LDA gives Mn2PtNi in Pmmm, no. 47 (+1.5% isotropic strain within the (001) plane) (remark: doubtful) a volume of 11.6 Å³/atom. PBE predicts that PbSi7 in I-42m, no. 121 has a volume of 22.4 Å³/atom. LAK gives CSi2 in P3m1, no. 156 a volume of 13.1 Å³/atom. PBEsol gives paraelectric hexagonal ScMnO3 a volume of 10.9 Å³/atom. PBEsol predicts that Fe2AsBr in P-6m2 (at 15 GPa) has a volume of 13.6 Å³/atom. CHGNet 0.3.0+D3(BJ) (machine-learned potential) gives GaS in P-6m2, no. 187 (-1.5% isotropic strain within the (0001) plane) a volume of 20.4 Å³/atom. In experiments on unstrained GaS (P63/mmc), the volume is 21.57 Å³/atom (diffraction). r²SCAN predicts that Sc3Ga5BAl3N12 in P31m, no. 157 has a volume of 11.3 Å³/atom. PBE predicts that Sr2CaTi2O7 in I4mm, no. 107 (+1.5% isotropic strain within the (100) plane) has a volume of 13.2 Å³/atom. r2SCAN+rVV10 gives AcH2 in Fm-3m, no. 225 a volume of 17.1 Å³/atom. Stillinger-Weber (force field) predicts that CdZnSe2 in I-42d has a volume of 25.1 Å³/atom. revPBE predicts that β-LiRhO2 has a volume of 10.1 Å³/atom. PBEsol predicts that NaBiS2 in R-3m, no. 166 (at a pressure of 4.5 GPa) has a volume of 21.5 Å³/atom.